monoclinic intermetallic Co2CuAl2 (Cm) by HISS -> calculated band gap 0.0 eV
1T-TiSe2 (P-3m1), +3.6% uniaxial strain along [11-20] by DFT-LDA -> volume 20 Å³/atom [experimental value: unstrained TiSe2 (P-3m1): volume = 21.60 Å³/atom (diffraction)]